First-principles data

compound  space group  system  theory  remark  result  observed
Sb  P6_3/mmc  -  r²SCAN  -  average nearest-neighbor distance 3.303 Å; unit-cell parameter a 3.441 Å; unit cell dimension c 5.277 Å; average nearest-neighbor distance at the 12-coordinate Sb site 3.372 Å  a = 3.33, c = 5.23 Å (diffraction)
Cu2InGaO4  P-3m1  -  DFT-LDA  -  calculated minimum vertical band gap 1.167 eV  -
WReTe4  P2_1/m  at 6 gigapascals  vdW-DF-cx  -  electronic density of states near the Fermi level (within about 0.4 eV) 0.414 states/eV per atom  -
PtCu5  C2/m  uniaxial strain ε = -0.5% along [001]  r²SCAN  -  maximum first-shell bond length around platinum 2.689 Å; mean ε_trans 0.209 %  -
YGaAl2O6  R3  -  GGA-PBEsol  -  average volume per atom 10.0 Å³ per atom  -
Ag3SnP7  P2_1/m  -  PET-OMat-S (machine-learned potential)  -  average volume per atom 20.6 Å³ per atom  volume 19.82 Å³/atom (diffraction)
CoMn2O5  Amm2  -  PBE+U  -  formation energy -1.67 eV per atom  -
Ti2Pt2S4Te3Se  -  sheet, on the lattice of Sn2Pt2S4Te3Se  WC  doubtful  electron work function 5.00 eV  -
TaNb2N3  Cm  -  PET-OMAD-S (machine-learned potential)  -  average volume per atom 10.7 Å³ per atom  -
Ni3Si  Pm-3m  +3.6% biaxial strain in the (111) plane  GFN1-xTB (tight binding)  -  frequency of the lowest Γ-point optical mode (negative values denote imaginary frequencies) -101.7 cm⁻¹  -
GaBSb2  R3m  -  MACE-MPA-0 (machine-learned potential)  -  formation energy 0.27 eV per atom  -
NiB  Pnma  -  LAK  -  density of states at the Fermi energy 0.354 states/eV per atom  -
V2GeO  Cmmm  at 12 gigapascals  GGA-PBEsol  -  calculated band-gap energy 0.00 eV  -
Al2NP  R3m  +0.5% uniaxial strain along [1-100]  r²SCAN  -  elastic strain energy 0.178 meV/atom; tension-positive uniaxial stress 0.846 GPa  -
As2Te3  -  ultrathin sheet  r²SCAN  -  IP 4.84 eV  -
Hf2WTiO8  C2/m  -0.8% (010) biaxial strain  PET-MAD-S 1.6 (machine-learned potential)  -  elastic strain energy 1.393 meV/atom; half-trace of the in-plane stress tensor (compression negative) -2.249 GPa  -
Zr2S3Se  -  ultrathin sheet  GGA-PBEsol  -  IP 6.64 eV  -
Zn4SSeTe2  Pm  at 1.5 GPa  DFT-LDA  -  calculated minimum vertical band gap 0.682 eV  -
MgZn2O3  Imm2  uniaxial strain ε = +1.2% along [001]  rigid-ion Morse (force field)  -  elastic strain energy 0.214 meV/atom; tension-positive uniaxial stress 0.511 GPa  -
Mg2HgSeTe2  I-4m2  +3.6% (001) biaxial strain  HSE06@PBE  -  calculated minimum vertical band gap 1.501 eV  -
EuPbSeTe  R3m  -  SevenNet-0 (machine-learned potential)  -  frequency of the lowest Γ-point optical mode (negative values denote imaginary frequencies) 40.81 cm⁻¹  -
YN  Fm-3m  on the lattice of InN  PET-OMat-S (machine-learned potential)  -  Hill shear modulus 155.4 GPa; E_Hill 384.6 GPa; c11 521.0 GPa; c12 105.9 GPa; c44 127.9 GPa  -
InAlO3  R3c  -0.75% uniaxial strain along [1-100]  GGA-PBEsol  -  calculated band-gap energy 2.41 eV  -
CoNiGe2  Pmn2_1  shear strain of +6.75% between the [001] and [010] directions  PET-OMAD-S (machine-learned potential)  -  elastic strain energy 19.58 meV/atom; τ_shear 7.264 GPa  -
InSc4N5  I4/m  -  DFT-LDA  doubtful: it includes the strain energy of another functional's geometry  formation energy -1.83 eV per atom  -
ZnSnN2  Pca2_1  -  r²SCAN  -  theoretical density 6.449 g/cc; average nearest-neighbor distance 2.029 Å; unit-cell parameter a 5.846 Å; lattice constant b 6.800 Å; unit cell dimension c 5.496 Å  -
WMoTa2S8  P3m1  at 1 GPa  PBE+D3(BJ)  doubtful  electronic density of states near the Fermi level (within about 0.4 eV) 0.316 states/eV per atom  -
La2ScAlO6  P4/mmm  -  rev-vdW-DF2  doubtful: it includes the strain energy of another functional's geometry  formation energy -3.58 eV per atom  -
Mn6Ni16Si7  Fm-3m  -  GGA-PBE  -  unit-cell parameter a 11.07 Å  a = 11.124 Å (Mg6Cu16Si7-type cubic G-phase, 100 K, neutron powder diffraction)
Cd3ZnS3Se  R3m  -  PET-OMat-S+D3(BJ) (machine-learned potential)  -  formation energy -0.68 eV per atom  -
TiAl3O6  R3  -  GGA-PBEsol  -  formation energy -2.99 eV per atom  -
PVO4  Cmmm  -  PBE+U  -  largest on-site spin moment 1.724 μB  PVO4 (Cmcm): ordered moment 0.8 μB (for V, 2 K, neutron powder diffraction)